First-principles data

Bi1 In3 Se2 Te4 (R3m); r2SCAN+rVV10 (remark: doubtful: it includes the strain energy of another functional's geometry); formation energy: -0.41 eV per atom
TiHfCN (R3m); PBEsol; density of states within about 0.2 eV of the Fermi level: 0.297 states/eV per atom; mean Fermi velocity: 6.681 10⁵ m/s
Mo1 Re3 S4 Te4 (R3m); r2SCAN; formation energy: -0.52 eV per atom
Ni4GeSi3 (Pm); PBEsol; lattice constant a: 5.137 Å; lattice constant b: 3.394 Å; lattice constant c: 5.570 Å; density: 6.696 g/cm³; mean distance to the nearest neighbour: 2.278 Å; β of the conventional cell: 90.06 °
spinel FeCr2S4 (Fd-3m), P = 2 GPa; PBE; density of states within about 0.4 eV of the Fermi level: 0.465 states/eV per atom; spin polarisation near the Fermi level: 85.77 %; largest spin moment on one atom: 2.975 μB [experimental value: FeCr2S4 (Fd-3m) at ambient pressure: ordered moment = 3.69 μB (for Fe, 4 K, neutron powder diffraction)]
Bi2 Mn1 Te4, 2D slab, +3% in-plane biaxial strain; PBE; largest spin moment on one atom: 4.250 μB; energy relative to the unstrained cell: 11.22 meV/atom; mean in-plane stress, positive in tension: 2.500 N/m
Al1 Ga1 Sb2 (P3m1); PBE+D3(BJ); calculated band gap: 0.20 eV
Al1 La1 O6 Sn1 Ti1 (F-43m), ε_[111] = -1%, uniaxial; SCAN; volume: 11.4 Å³ per atom
chalcopyrite BeSiN2 (I-42d); PBEsol (remark: doubtful: it includes the strain energy of another functional's geometry); energy relative to the P-6m2 structure: -1112 meV/atom
HfZrNbN3 (Imm2), +1.5% biaxial strain in the (100) plane; PBE; calculated band gap: 0.00 eV
Ge5 Si1 (P3m1); MACE-MPA-0 (machine-learned potential); lowest optical phonon at the zone centre (negative if imaginary): 64.59 cm⁻¹
Bi3 Sb2 Te5 (R-3m), P = 3 GPa; PET-OMat-S (machine-learned potential); volume: 30.1 Å³ per atom
Co1 O10 P2 Ru2 (P2_1/c); r2SCAN; net magnetic moment: 0.00 μB per atom
Al2 As3 Ga2 P1 (P-4m2), biaxially strained by -0.5% in the (001) plane; GFN1-xTB (tight binding); energy relative to the unstrained cell: 0.314 meV/atom; mean in-plane stress, positive in tension: -0.452 GPa
O6 Si2 Ti1 (C2); PBE; volume: 15.4 Å³ per atom
Hf3P2S3 (P-62m), +1% biaxial strain in the (0001) plane; PBE; density of states within about 0.2 eV of the Fermi level: 0.138 states/eV per atom; energy relative to the unstrained cell: 3.464 meV/atom; mean in-plane stress, positive in tension: 3.109 GPa
scheelite-type NaO4I, biaxially strained by -1.5% in the (001) plane; PBE (remark: doubtful); hole mass (harmonic mean over directions): 7.533 m_e
Cd16 Fe7 Ti6 (Fm-3m); PBE; lattice constant a: 12.89 Å
Rh1 Ru1 (C2), biaxially strained by +1% in the (010) plane; PBEsol; calculated band gap: 0.00 eV
CaAu2O4 (I41/a); PBE; mean electron effective mass: 2.77 electron masses
Ni2Ag3Cu2Ga (Pmmm), at 9 GPa; PET-MAD-S 1.6 (machine-learned potential); volume: 12.9 Å³ per atom
ZrSSe, sheet, -1.6% biaxial strain in its plane; vdW-DF-C09; hole mass (harmonic mean over directions): 0.186 m_e; energy relative to the unstrained cell: 5.974 meV/atom; mean in-plane stress, positive in tension: -1.607 N/m
Al2 Ga1 Lu1 O6 (R3); PBEsol; formation energy: -2.85 eV per atom
Hf1 O4 Si1 (I-4m2), biaxially strained by -1.5% in the (001) plane; RPBE; volume: 11.6 Å³ per atom [experimental value: unstrained Hf1 O4 Si1 (I41/amd): volume = 10.73 Å³/atom (diffraction)]